- ReMo₂NbS₈, 2D form, ε_biax = +1% in plane: GFN1-xTB (tight binding) calculated minimum direct band gap 0.644 eV
- Pb₂CdMgO₄ (#6), strained +5.4% in shear between [001] and [010]: mBJ calculated minimum direct band gap 2.947 eV
- 3R-MoS2 (R3m), -0.75% biaxial strain in the (0001) plane: GW (G0W0 from PBE) calculated minimum direct band gap 2.405 eV
- BeZnS2 (P3m1): GW (G0W0 from PBE) calculated minimum direct band gap 4.414 eV
- LiSbS2 (R-3m): HSE06@PBE calculated minimum direct band gap 1.455 eV
- Al₃Ga₂InAs₆ (#6): HSE06@PBE calculated minimum direct band gap 1.487 eV
- GaIn₃As₄ (#8): DFT (r2SCAN) (remark: doubtful: the gap is so narrow that the bands may be crossed or inverted) calculated minimum direct band gap 0.139 eV [experiment: In0.75Ga0.25As (alloy, F-43m): band gap = 0.57 eV (12 K, band-to-band photoluminescence peak)]
- tetragonal PbTiO3 (P4mm): hybrid DFT (HSE06) calculated minimum direct band gap 3.507 eV